DFT results

| compound | symmetry | case | method | remark | result | experiment |
|---|---|---|---|---|---|---|
| Mo4SSeTe6 | - | sheet, -3% biaxial strain in its plane | r2SCAN meta-GGA | - | density of states within about 0.2 eV of the Fermi level 0.270 states/eV per atom | - |
| Bi1 I1 Nb1 | P3m1 | - | MS2 | - | density of states within about 0.2 eV of the Fermi level 1.064 states/eV per atom; mean Fermi velocity 2.708 10⁵ m/s | - |
| Hf4NbN5 | I4/mmm | +1.2% biaxial strain in the (100) plane | revPBE | doubtful | density of states within about 0.2 eV of the Fermi level 0.335 states/eV per atom | - |
| Zr3TaAl2C2 | P3m1 | +1.5% uniaxial strain along [0001] | DFT (PBE) | - | density of states within about 0.2 eV of the Fermi level 0.356 states/eV per atom; energy relative to the unstrained cell 2.104 meV/atom; uniaxial stress, positive in tension 2.844 GPa | - |
| S2 Sn1 Te2 Zr1 | - | 2D sheet | r2SCAN meta-GGA | - | density of states within about 0.2 eV of the Fermi level 0.265 states/eV per atom | - |
| Ga3 P1 Sb2 | P3m1 | +1% axial strain in the [11-20] direction | DFT (PBEsol) | - | density of states within about 0.2 eV of the Fermi level 0.048 states/eV per atom; energy relative to the unstrained cell 0.596 meV/atom; uniaxial stress, positive in tension 0.829 GPa | - |
| Ca1 Cu1 O1 S1 | Pmmm | - | revPBE | doubtful | density of states within about 0.2 eV of the Fermi level 0.248 states/eV per atom | - |
| Cu2 La1 | P6/mmm | at p = 3 GPa | LAK | - | density of states within about 0.2 eV of the Fermi level 0.567 states/eV per atom; mean Fermi velocity 5.658 10⁵ m/s | - |
| Nb1 Sc1 Se4 | P-6m2 | - | DFT-LDA | - | density of states within about 0.2 eV of the Fermi level 1.026 states/eV per atom | - |
| Fe1 Ni3 | R-3m | (0001) in-plane biaxial strain of -2% | DFT (PBE) | - | density of states within about 0.2 eV of the Fermi level 1.190 states/eV per atom; mean Fermi velocity 2.818 10⁵ m/s; spin polarisation near the Fermi level -57.87 %; largest spin moment on one atom 2.272 μB | unstrained Fe1 Ni3 (Pm-3m): ordered moment = 2.75 μB (for Fe, neutron diffraction) |
| alpha-elemental tin | - | - | WC | doubtful | density of states within about 0.2 eV of the Fermi level 0.072 states/eV per atom | - |
| Hf1 N2 Nb1 | P4/mmm | - | LAK | - | density of states within about 0.2 eV of the Fermi level 0.446 states/eV per atom; mean Fermi velocity 7.999 10⁵ m/s | - |
| gold diantimonide | Fm-3m | - | r2SCAN+D3(BJ) | - | density of states within about 0.2 eV of the Fermi level 0.339 states/eV per atom; elastic constant C11 91.58 GPa; elastic constant C12 79.32 GPa; elastic constant C44 -12.11 GPa | - |
| Ni1 Si6 Ti2 | Immm | - | DFT (PBEsol) | - | density of states within about 0.2 eV of the Fermi level 0.572 states/eV per atom | - |
| In1 Ti3 | P6_3/mmc | same cell size and shape as Ti3Al | DFT (PBEsol) | doubtful | density of states within about 0.2 eV of the Fermi level 0.767 states/eV per atom | - |
| B1 Cd2 La1 Ru2 | P4/mmm | +4.5% biaxial strain parallel to (001), zero out-of-plane strain | DFT (PBE) | - | density of states within about 0.2 eV of the Fermi level 0.620 states/eV per atom | - |
| ZrTaSiN | R3m | on the lattice of ZrVSiN | WC | - | density of states within about 0.2 eV of the Fermi level 0.521 states/eV per atom; mean Fermi velocity 5.046 10⁵ m/s | - |
| Ni2GeSi | Pmn21 | -1% biaxial strain in the (010) plane | optB88-vdW | - | density of states within about 0.2 eV of the Fermi level 0.308 states/eV per atom | - |
| Ag1 In1 Li2 | F-43m | - | DFT (PBEsol) | - | density of states within about 0.2 eV of the Fermi level 0.318 states/eV per atom; mean Fermi velocity 10.42 10⁵ m/s; Drude plasma energy (mean over directions) 7.441 eV; resistivity times mean free path, ρλ (mean over directions) 9.595 10⁻¹⁶ Ω m² | - |
| N1 Si1 V2 | P4/mmm | - | DFT (PBEsol) | not the ground state | density of states within about 0.2 eV of the Fermi level 0.882 states/eV per atom; mean Fermi velocity 3.564 10⁵ m/s; spin polarisation near the Fermi level 4.57 %; largest spin moment on one atom 0.183 μB | - |
| WNb2 | P-3m1 | - | r2SCAN meta-GGA | - | density of states within about 0.2 eV of the Fermi level 0.917 states/eV per atom | - |
| B2 Co1 W2 | Immm | +0.5% axial strain in the [100] direction | DFT (PBEsol) | - | density of states within about 0.2 eV of the Fermi level 0.478 states/eV per atom; energy relative to the unstrained cell 0.316 meV/atom; uniaxial stress, positive in tension 2.191 GPa | - |
| Si2 Ta1 V1 | Cmmm | - | DFT-LDA | doubtful | density of states within about 0.2 eV of the Fermi level 0.600 states/eV per atom | - |
| Ag2 Pd1 Sn1 | Pm | +1.6% axial strain in the [100] direction | DFT (PBEsol) | - | density of states within about 0.2 eV of the Fermi level 0.352 states/eV per atom; energy relative to the unstrained cell 1.089 meV/atom; uniaxial stress, positive in tension 1.175 GPa | - |
| C1 Se2 Ti2 | I4/mmm | same cell size and shape as Ti2CS2 | r2SCAN meta-GGA | - | density of states within about 0.2 eV of the Fermi level 0.363 states/eV per atom | - |
| Lu4PtAuAg2 | R-3m | - | DFT (PBEsol) | - | density of states within about 0.2 eV of the Fermi level 0.528 states/eV per atom | - |
| calcium subnitride | R-3m | - | PBE+D3(BJ) | - | density of states within about 0.2 eV of the Fermi level 0.317 states/eV per atom; mean Fermi velocity 4.372 10⁵ m/s | - |
| BiNbTe4 | P-6m2 | - | rev-vdW-DF2 | - | density of states within about 0.2 eV of the Fermi level 0.939 states/eV per atom | - |
| Ca1 Cu1 Zn4 | Cmmm | (001) in-plane biaxial strain of +1.5% | DFT (PBEsol) | - | density of states within about 0.2 eV of the Fermi level 0.441 states/eV per atom; mean in-plane stress, positive in tension 2.074 GPa | - |
| Ge1 Ni3 Pt1 Si3 | Pm | +1.5% axial strain in the [100] direction | DFT (PBE) | - | density of states within about 0.2 eV of the Fermi level 0.291 states/eV per atom | - |
| Fe1 O3 Tl1 | R-3c | - | revTPSS | - | density of states within about 0.2 eV of the Fermi level 0.441 states/eV per atom; spin polarisation near the Fermi level -44.38 %; largest spin moment on one atom 2.879 μB | - |
| C2 Nb1 V1 | P-6m2 | (0001) in-plane biaxial strain of -2% | DFT (PBE) | - | density of states within about 0.2 eV of the Fermi level 0.586 states/eV per atom; mean Fermi velocity 3.524 10⁵ m/s; energy relative to the unstrained cell 12.18 meV/atom; mean in-plane stress, positive in tension -9.835 GPa | - |